Calculated properties

We ran GGA-PBEsol on NaAuRe2O8 [I-4, no. 82] and found that its computed E_gap is 1.24 eV. When rutile TiO2 (+5.4% shear strain between [110] and [001]) is calculated with GW (G₀W₀@LDA), the computed E_gap is 3.10 eV. Experiment gives unstrained TiO2 (rutile, P42/mnm) a band gap of 3.0 eV. When CoZnSiO4 [Imma, no. 74] (-2% biaxial strain in the (100) plane) is calculated with GGA-PBEsol, the computed E_gap is 0.61 eV. We ran GFN1-xTB (tight binding) on 14H-SiC [P3m1] (+3% biaxial strain in the (10-10) plane) and found that its computed E_gap is 1.95 eV. As measured, unstrained SiC (6H, P63mc) has a band gap of 3.05 eV (298 K). We ran r2SCAN+D3(BJ)-ATM on ordered W0.25Mo0.75N [P2/m, no. 10] (+2.4% biaxial strain in the (010) plane, other dimensions held) and found that its computed E_gap is 0.00 eV. When hexagonal diamond Si (+2.4% uniaxial strain along [1-100]) is calculated with HSE06@PBE, the computed E_gap is 0.70 eV. When unstrained Si (4-layer polytype, P63/mmc) is measured, the band gap is 1.2 eV (optical transmission). We ran HSE on a sheet of PbCl2 (+1.5% biaxial strain in its plane) and found that its computed E_gap is 3.98 eV. When ordered In0.4Ga0.6As [Imm2, no. 44] (-2.4% biaxial strain in the (001) plane) is calculated with HSE06+D3(BJ), the computed E_gap is 0.93 eV. Measurements on In0.4Ga0.6As (alloy, F-43m) find a band gap of 0.9 eV (polycrystal, direct, n-type, extrapolated to 0 K, optical absorption). When ordered Hf0.25Zr0.75O2 [C2/m, no. 12] is calculated with r²SCAN, the computed E_gap is 3.92 eV. We ran LDA on GaN [P6_3/mmc, no. 194] and found that its computed E_gap is 1.32 eV. In experiments on GaN (P63mc), the band gap is 3.42 eV (direct). We ran GLLB-SC on Pb2AsTaO6 [Amm2, no. 38] (+2% uniaxial strain along [001]) and found that its computed E_gap is 2.27 eV. We ran GGA-PBE on Sr2TaSnO6 [Fm-3m, no. 225] and found that its computed E_gap is 0.00 eV. We ran LDA on a sheet of ordered SnS1.25Se0.75 and found that its computed E_gap is 0.85 eV. We ran HSEsol on GeZr3O8 [C222, no. 21] (on the lattice of HfZr3O8) and found that its computed E_gap is 4.76 eV. When CuMnO2 [P-1, no. 2] (at 3 GPa) is calculated with mBJ, the computed E_gap is 1.24 eV. We ran LAK on K2NiF4-type Sr2MnO4 and found that its computed E_gap is 1.33 eV. We ran LDA on a sheet of ordered TiS0.25Se0.25Te1.5 and found that its computed E_gap is 0.00 eV. When ordered In0.5Al0.5N [P3m1, no. 156] (-3% uniaxial strain along [0001]) is calculated with GGA-PBEsol, the computed E_gap is 1.15 eV. Experimentally, In0.5Al0.5N (alloy, wurtzite, P63mc) has an optical gap of 2.56 eV (film, sputtered on sapphire, degenerate n-type 10^20-10^21 cm-3, Burstein-Moss shifted). We ran GGA-PBEsol on PdNi6Al [P4/mmm, no. 123] and found that its computed E_gap is 0.00 eV. When NaLiTa2O6 [R32] is calculated with vdW-DF-cx, the computed E_gap is 3.00 eV. When ordered Ba0.5Sr0.5Hf0.5Zr0.5O3 [Pmmm, no. 47] (+0.5% uniaxial strain along [001]) is calculated with r²SCAN, the computed E_gap is 3.96 eV. When Ga5AlP5As [Cm] is calculated with HSE06@PBE, the computed E_gap is 1.22 eV. When Ba2VNbO6 [P4/mmm, no. 123] (+1.5% uniaxial strain along [001], other dimensions held) is calculated with MS2, the computed E_gap is 0.00 eV. When Ga7AlAs8 [P-4m2] is calculated with GGA-PBEsol, the computed E_gap is 0.58 eV.